CaLa2SnO6 (R3); MACE-MPA-0 (machine-learned potential); C44: 51.61 GPa; Poisson's ratio νH in the Hill approximation: 0.279; longitudinal sound velocity vl (polycrystalline): 5.341 km/s; transverse wave speed cT in a polycrystalline solid: 2.960 km/s; θD from the mean sound velocity: 396.1 K
AgInGeTe2S2 (C2); PBEsol+D3; volume per atom: 27 Å³ per atom
LiSr2AgP2 (P-6m2); MACE-MPA-0 (machine-learned potential); bulk modulus: 52 GPa
BAl3P3As (Pmm2); r²SCAN; computed bandgap: 1.1 eV
Sn4S2SeTe (P4mm); r²SCAN; volume per atom: 28 Å³ per atom
PbZnS2 (R-3m); r²SCAN; computed bandgap: 0.4 eV
Pt5Al (P4/mmm); r²SCAN; phonon-limited basal-plane resistivity at 300 K: 14.40 micro-ohm cm; ρph(300 K) along c: 26.64 micro-ohm cm; electron-phonon coupling constant λ: 0.621; mean free path of electrons at 300 K: 5.642 nm
La3ZnN3 (P4/mmm); r2SCAN+SOC; volume per atom: 18 Å³ per atom
Y2Pt3NiAl2 (P3m1); r2SCAN+rVV10; formation energy per atom: -1.1 eV/atom
AlB3Sb4 (R3m); r2SCAN+SOC; density of electronic states g(E) within roughly 0.2 eV on either side of the Fermi level: 0.084 states/eV per atom
ordered Ta0.5Nb0.5 (Fd-3m); rev-vdW-DF2; softest optical mode frequency at q = 0 (negative if unstable): 141.2 cm⁻¹
Ta5Ru3 (P4/mmm); HSEsol (remark: doubtful: the average over energy may be far from the value at the Fermi level itself, and can even change the other way); density of electronic states g(E) within roughly 0.2 eV on either side of the Fermi level: 0.785 states/eV per atom
TiNiCuAl (F-43m), (001) plane strained biaxially by -0.5%; HSE06; density of electronic states g(E) within roughly 0.2 eV on either side of the Fermi level: 0.325 states/eV per atom; ⟨vF⟩: 4.319 10⁵ m/s; strain energy: 0.344 meV per atom; ⟨σ∥⟩ (tension positive): -0.833 GPa
Sc2NiBi (Amm2); r2SCAN-L; volume per atom: 21 Å³ per atom
CaSn2S3 (P-3m1); PBEsol; directional harmonic mean hole mass ⟨1/mh*⟩⁻¹: 0.178 m0; G_Hill: 33.63 GPa; E_VRH: 85.31 GPa; C11: 101.6 GPa; C12: 33.14 GPa
SrO2 (Immm), uniaxial strain ε = +1% along [100]; PBEsol (remark: without LO-TO splitting); highest-frequency Γ mode without LO–TO splitting: 888 cm⁻¹; vs experiment: unstrained SrO2 (I4/mmm): highest zone-centre phonon = 865 cm⁻¹ (powder, Raman)
NbTa3 (P4/mmm); LDA; volume per atom: 17 Å³ per atom
InBiO4 (Cmmm), +0.75% biaxial strain in the (001) plane; r²SCAN; lattice parameter a: 6.846 Å; b: 7.105 Å; c-axis length: 3.328 Å; ρ: 7.956 g/cc; ⟨dNN⟩: 2.108 Å; shortest O–X distance (X in the first shell): 2.071 Å
Y2AgSn (Amm2); PBEsol; bulk modulus: 70 GPa
Au3Cu2Ag (C2/m); HSEsol; density of electronic states g(E) within roughly 0.4 eV on either side of the Fermi level: 0.209 states/eV per atom
rocksalt ZrC; LDA; volume per atom: 13 Å³ per atom; vs experiment: volume = 12.98 Å³/atom (298 K, diffraction)
CaBeF4 (I41/a); PBEsol; formation energy per atom: -3.6 eV/atom
Zr2V3Al (R-3m); SevenNet-0 (machine-learned potential); bulk modulus: 125 GPa
SrZrF6 (Fm-3m); PBEsol; computed bandgap: 7.1 eV
In5GaP5As (P3m1), (11-20) plane strained biaxially by -2%; PET-OMat-S (machine-learned potential); volume per atom: 25 Å³ per atom
Be2CuInTe4 (I-42m); PBEsol; effective mass of electrons: 0.32 m0
NaCa2AsO (P4/mmm); PBEsol; formation energy per atom: -1.7 eV/atom
ordered In0.25Al0.75Sb (R3m); HISS; computed bandgap: 1.7 eV
ScInS2 (R3m); PET-OMAD-S (machine-learned potential); G_Hill: 27.35 GPa; E_VRH: 69.48 GPa; C11: 86.55 GPa; C12: 27.46 GPa; C13: 29.00 GPa; C33: 113.0 GPa
MgO (P3m1); PET-MAD-S 1.6 (machine-learned potential); volume per atom: 12 Å³ per atom; vs experiment: MgO (Fm-3m): volume = 9.34 Å³/atom (296 K, diffraction)
Ga5Al3P8 (R3m); HSE06; effective mass of electrons: 0.38 m0
SrCdO2 (P4/mmm); MS-PBEl; volume per atom: 16 Å³ per atom